First-principles data

MS2 predicts that ZnAs (Pbca) has a heat of formation of -0.1 eV/atom.
B3LYP gives D03 Fe3Ga a heat of formation of 0.0 eV/atom.
When SrHfO3 (Pnma) is measured, the formation enthalpy is -426.26 kcal/mol (298 K). HSE06, corrected for spin-orbit coupling predicts that strontium hafnate (SrHfO3) (Pnma) has a heat of formation of -3.5 eV/atom.
Experimentally, Mo2C (Pbcn) has a formation enthalpy of -52.3 kJ/mol (orthorhombic, 298 K). DFT (PBE) gives orthorhombic dimolybdenum carbide a heat of formation of -0.1 eV/atom.
As measured, Ag8GeS6 (Pna21) has a formation enthalpy of -287.9 kJ/mol (powder, 298 K, EMF with Ag4RbI5 solid electrolyte). vdW-DF-cx gives Ag8GeS6 (Pna21) (remark: it relaxed far from the starting structure) a heat of formation of -0.1 eV/atom.
DFT (PBE) predicts that Dy4GaS9Sb (Aea2) has a heat of formation of -1.6 eV/atom.
r2SCAN+rVV10, corrected for spin-orbit coupling predicts that EuIr2Si2 (I4/mmm) has a heat of formation of -1.0 eV/atom.
BEEF-vdW gives lanthanum calcium oxyborate (Ca4LaO(BO3)3) (Cm) a heat of formation of -3.0 eV/atom.
Experiment gives Tl6SeI4 (P4/mnc) a formation enthalpy of -609.7 kJ/mol (298 K, EMF). r2SCAN0 gives thallium selenoiodide (Tl6SeI4) (P4/mnc) a heat of formation of -0.8 eV/atom.
BEEF-vdW predicts that Ag2PdO2 (Immm) has a heat of formation of -0.2 eV/atom.
HSE06 hybrid DFT gives A15 IrTi3 (Pm-3n) a heat of formation of -0.6 eV/atom.
DFT (PBE) predicts that lanthanum nickel carbide (LaNiC2) (Amm2) has a heat of formation of -0.3 eV/atom.
vdW-DF2 predicts that lanthanum tritelluride (LaTe3) (Cmcm) has a heat of formation of -1.1 eV/atom.
vdW-DF2 gives CsInCl3 (I4/m) a heat of formation of -1.7 eV/atom.
r2SCAN, corrected for spin-orbit coupling predicts that ISSc (Pmmn) has a heat of formation of -1.9 eV/atom.
vdW-DF-cx predicts that BaS2Sn (P21/c) has a heat of formation of -1.4 eV/atom.
Experimentally, NiF2 (P42/mnm) has a formation enthalpy of -652 kJ/mol (rutile). r2SCAN meta-GGA gives rutile-type nickel fluoride a heat of formation of -2.3 eV/atom.
SCAN gives Bi2Ga4O9 (Pbam) a heat of formation of -1.8 eV/atom.
r2SCAN+rVV10, corrected for spin-orbit coupling gives LaCuOTe (P4/nmm) a heat of formation of -2.1 eV/atom.
r2SCAN meta-GGA predicts that InSb2S4Cl (C2/m) has a heat of formation of -0.6 eV/atom.
r2SCAN-L gives Ru2TiGe (Fm-3m) a heat of formation of -0.7 eV/atom.
As measured, Sr(N3)2 (Fddd) has a formation enthalpy of 8.8 kJ/mol (298 K). BLYP gives Sr(N3)2 (Fddd) a heat of formation of -0.1 eV/atom.
revTPSS predicts that rubidium cobalt fluoride (RbCoF3) (Pm-3m) has a heat of formation of -2.2 eV/atom.
r2SCAN meta-GGA gives GaMo4S8 (F-43m) a heat of formation of -0.9 eV/atom.
r2SCAN meta-GGA gives GeIn2Li2Se6 (Cc) a heat of formation of -0.8 eV/atom.
Measurements on Ir2S3 (Pbcn) find a formation enthalpy of -244.5 kJ/mol (298 K). HSE06 hybrid DFT predicts that iridium(III) sulfide (Ir2S3) (Pbcn) has a heat of formation of -0.6 eV/atom.
Experiment gives CdTeO3 (amorphous) a formation enthalpy of -618 kJ/mol. DFT (PBEsol) predicts that beta-cadmium tellurite has a heat of formation of -1.2 eV/atom.
HSE06 hybrid DFT predicts that iridarsenite (iridium diarsenide) (P21/c) has a heat of formation of -0.7 eV/atom.
revPBE predicts that europium(II,III) sulfide (Eu3S4) (I-43d) has a heat of formation of -1.8 eV/atom.
rev-vdW-DF2 gives Y-124 (Ba2YCu4O8) (Cmmm) a heat of formation of -1.8 eV/atom.
BEEF-vdW gives rhombohedral CsGeCl3 (R3m) a heat of formation of -1.5 eV/atom.
In experiments on MoF5 (C2/m), the formation enthalpy is -1387 kJ/mol (alkaline hydrolysis calorimetry). revPBE+D3 gives MoF5 (C2/m) (remark: D3 may have made this false) a heat of formation of -2.3 eV/atom.